Simulation summary

| compound | space group | system | theory | remark | result | experimental value |
|---|---|---|---|---|---|---|
| BaCdO<sub>4</sub> | P2<sub>1</sub>/c | - | r2SCANh | - | magnetic moment 0.00 μB/atom | - |
| Ag<sub>2</sub>Ca | Imma | - | GGA-PBEsol | - | formation energy -0.28 eV/atom | formation enthalpy = -72.31 kJ/mol (KHg2 type, solution calorimetry) |
| MgGeB<sub>2</sub>O<sub>6</sub> | R-3 | temperature: 300 | Boltzmann equation in r2SCAN | - | mean lattice thermal conductivity at 300 K by the Boltzmann equation in r2SCAN 18.78 W/(m K); lattice thermal conductivity in r2SCAN at 300 K in the worst direction 12.8 W/(m K); ratio of the best direction's lattice thermal conductivity to the worst's at 300 K by the Boltzmann equation in r2SCAN 1.70; mean width of the phonons, as a share of their frequency, at 300 K by the Boltzmann equation in r2SCAN 0.75 %; share of the lattice thermal conductivity that is tunnelling between modes at 300 K by the Boltzmann equation in r2SCAN 1.52 % | - |
| Mg<sub>2</sub>Ca<sub>3</sub>O<sub>2</sub>N<sub>2</sub> | R-3m | (0001) face | r²SCAN | - | ionization potential 3.23 eV | - |
| Lu2Sc4SiS5 | Cmcm | - | r²SCAN | - | ratio of the second-greatest to the greatest of the three principal plasma energies 1; share of sunlight that a flat surface absorbs 53 %; transmittance of daylight through a film 200 nm thick 0.00 %; plasmonic quality −ε1/ε2 at 555 nm 0.00; reflectance at 555 nm 34 %; contrast of the reflectance between polarisations at 555 nm 4 points | - |
| Hf2TiC3 | P-3m1 | - | r²SCAN | - | formation energy -1.02 eV/atom | - |
| NbZr<sub>5</sub>N<sub>5</sub>H<sub>2</sub> | P3m1 | - | r²SCAN | - | magnetic moment 0.00 μB/atom | - |
| Mo<sub>6</sub>ThSe<sub>2</sub>S<sub>6</sub> | R-3 | temperature: 300 | r²SCAN | - | lattice thermal conductivity along c at 300 K by the Boltzmann equation in r2SCAN 4.05 W/(m K) | - |
| Ti2WTl | Fm-3m | - | r²SCAN | - | shear modulus 50 GPa; Young's modulus 137 GPa | - |
| LiCu2Al4 | R-3m | - | r²SCAN | - | formation energy -0.25 eV/atom | - |
| Ge<sub>2</sub>Nb<sub>2</sub>N<sub>5</sub> | P-3m1 | - | r²SCAN | - | formation energy -0.66 eV/atom | - |
| ZnCd<sub>2</sub>HgMg<sub>4</sub>Sb<sub>16</sub> | P1 | (2-10) face | r2SCAN+rVV10 | perhaps lowered by a distortion | surface energy 0.52 J/m2 | - |
| Cs7NbBi2Sb2 | Pmn21 | - | r2SCAN+rVV10 | - | theoretical band gap 0.98 eV | - |
| MnZnCu<sub>3</sub>S<sub>5</sub> | R3m | - | r²SCAN | - | density 4.26 g/cm³; energy above competing phases 34 meV/atom; cohesive energy 3.68 eV/atom; states at Fermi level 0.50 per eV per atom | - |
| α-Pt<sub>2</sub>Si | - | (112) face | r²SCAN | - | surface energy 1.52 J/m2 | - |
| Li5SrMgBi2Sb | No. 160 | - | r2SCAN+rVV10 | - | magnetic moment 0.00 μB/atom | - |
| Cu<sub>2</sub>BaS<sub>2</sub> | I4/mmm | - | r²SCAN | - | formation energy -1.11 eV/atom | - |
| Sc2SnO4 | Pnma | - | HSE06, on the structure from r2SCAN | - | electronic permittivity in HSE06 5.32 | - |
| Bi<sub>7</sub>YTl<sub>8</sub>O<sub>16</sub> | P2 | - | HSE | - | theoretical band gap 2.25 eV | - |
| NbTeI<sub>3</sub> | P2/c | temperature: 600, bands: hse06, carriers: electrons, doping: 19 | AMSET without the carriers' screening of phonons (r2SCAN's bands fitted to HSE06's, with spin-orbit coupling) | - | share of polar phonons in the pure crystal's scattering of electrons at 600 K 80 %; rate at which polar phonons scatter electrons in the pure crystal at 600 K 258.7 per ps; Seebeck coefficient with 10¹⁹ electrons per cm³ at 600 K by AMSET -473 μV/K | - |
| Ga<sub>8</sub>Ge<sub>2</sub>As<sub>8</sub>H<sub>9</sub>Cl<sub>8</sub>F | P3m1 | - | r2SCAN+rVV10 | - | formation energy -0.59 eV/atom | - |
| VNiB | Pnma | - | r²SCAN | - | shear modulus 179 GPa; Young's modulus 443 GPa | - |
| LiY2NCl2 | P-3m1 | - | r2SCAN+D4 | - | width of the hyperbolic range of photon energy 0.74 eV; chroma C* 19; lightness L* 69; redness a* 10; yellowness b* 17; least plasma energy over polarisations 0.65 eV | - |
| InAl2BiSb2 | P3m1 | (11-20) surface | r2SCAN+rVV10 | - | ionization potential 4.75 eV | - |